DFT results

With DFT-HSE06, we obtain for the (11-20) face of Ba2Pt6AlP [R-3m, No. 166] (slab thickness = 6.5 Å) a theoretical band gap of 0.00 eV.
Calculations on a (100) film of Ca2Pd2Bi (~8 Å thick, indexed on the ordered crystal's axes, outermost Ca replaced by Sr) with DFT-HSE06 yield a theoretical band gap of 0.00 eV.
Calculations on Ca2IrAuIn4 [Pm, No. 6] with DFT-PBEsol yield a theoretical band gap of 0.00 eV.
With PBEsol+DMFT, we obtain for the (100) face of CoPt3 [I4/mmm, No. 139] (slab thickness = 5.7 Å) a theoretical band gap of 0.00 eV.
Calculations on the (110) surface of LiTlHgTe2 [C2/m] (8.6 Å film) with DFT-HSE06 yield a theoretical band gap of 1.87 eV.
With DFT-HSE06, we obtain for the (11-20) face of NaAgCdSe2 [P3m1, No. 156] (slab thickness = 4.3 Å) a theoretical band gap of 2.74 eV.
Calculations on the (110) face of Fe2PtPd [P4/mmm, No. 123] (slab thickness = 7.6 Å) with DFT-HSE06 yield a theoretical band gap of 0.00 eV.
In experiments on FeB4 (Pnnm), the band gap is 0 eV (a metal, no gap). With DFT (LDA), we obtain for FeB4 [Pnnm] a theoretical band gap of 0.00 eV.
Calculations on the (110) face of RhAuCuZn [F-43m, No. 216] (slab thickness = 4.3 Å) with HSE12s yield a theoretical band gap of 0.00 eV.
With optB88-vdW, we obtain for the (11-20) face of Ta4ZnGaC2 [P-6m2, No. 187] (slab thickness = 7.7 Å) a theoretical band gap of 0.00 eV.
Calculations on SrCoZnP [P4/nmm, No. 129] with HSEsol yield a theoretical band gap of 0.00 eV.
With DFT-PBEsol, we obtain for Ca8Zn6CdIn [Cmmm] a theoretical band gap of 0.00 eV.
With HISS, we obtain for SrMg2CrN4 [Pmn21, No. 31] a theoretical band gap of 3.31 eV.
With r2SCAN0, we obtain for Al2Ga3P2As3 [Cm] a theoretical band gap of 2.86 eV.
With DFT-HSE06, we obtain for La4Sb3Bi [I4/mmm, No. 139] a theoretical band gap of 0.00 eV.
With DFT-HSE06, we obtain for the (110) face of TiPdZnAl [F-43m, No. 216] (slab thickness = 10.9 Å) a theoretical band gap of 0.00 eV.
When HfPd2Al (Fm-3m) is measured, the band gap is 0 eV (L2_1, a metal, no gap). Calculations on L21 HfPd2Al with AM05 yield a theoretical band gap of 0.00 eV.
With rVV10, we obtain for a sheet of Sn2HfSiO6 [R3, No. 146] (2-layer stack) a theoretical band gap of 2.37 eV.
Calculations on the (10-10) face of BaCu4As2 [R-3m, No. 166] (slab thickness = 6.0 Å) with DFT-HSE06 yield a theoretical band gap of 0.00 eV.
With HSEsol, we obtain for a sheet of SnPS3 [R-3] (1 layer) a theoretical band gap of 2.27 eV.
Calculations on the (11-20) face of BaIr [P63/mmc, No. 194] (slab thickness = 10.9 Å) with DFT-HSE06 yield a theoretical band gap of 0.00 eV.
Calculations on a (100) film of RuCoNiAl (≈7 Å thick, Al → Ir substitution at the outermost Al sites) with DFT-HSE06 yield a theoretical band gap of 0.00 eV.
Experimentally, KCeSe4 (P4/nbm) has a band gap of 1.54 eV (UV-vis reflectance). Calculations on KCeSe4 [P4/nbm, No. 125] with DFT-HSE06 (remark: doubtful) yield a theoretical band gap of 1.49 eV.
With DFT-HSE06, we obtain for the (110) face of Fr4HfTe4 [I-42m, No. 121] (slab thickness = 5.5 Å) a theoretical band gap of 2.27 eV.
With revTPSS, we obtain for InSbSSe2 [P3m1, No. 156] a theoretical band gap of 0.43 eV.
As measured, bulk Ti3Co (phase not stated) has a band gap of 0 eV (a metal, no gap). With DFT-HSE06, we obtain for the (100) surface of Ti3Co [Imm2] (8.6 Å film) a theoretical band gap of 0.00 eV.
In experiments on ZrRuSi (Fe2P type, P-62m), the band gap is 0 eV (a metal, no gap). Calculations on ZrRuSi [P21/m, No. 11] with BEEF-vdW yield a theoretical band gap of 0.00 eV.
Calculations on PbZrF6 (lead hexafluorozirconate) [Cmme, No. 67] with DFT-r2SCAN yield a theoretical band gap of 5.62 eV.
In the lab, PtS2 (1T layered, P-3m1) shows a band gap of 1.03 eV (few layers, film, 3.8 nm, 77 K, STS). With sX-LDA, we obtain for a sheet of PtS2 (platinum(IV) sulfide) [P63mc, No. 186] (1L nanosheet) a theoretical band gap of 2.13 eV.
With DFT-HSE06, we obtain for the (101) face of Rb4SSe [P4/mmm, No. 123] (slab thickness = 4.5 Å) a theoretical band gap of 2.31 eV.
With r2SCAN+SOC, we obtain for the (110) face of Ti3MoSi4 [Cmc21, No. 36] (slab thickness = 11.7 Å) a theoretical band gap of 0.00 eV.
With DFT-HSE06, we obtain for FrAgSnCl4F2 [C2, No. 5] a theoretical band gap of 3.94 eV.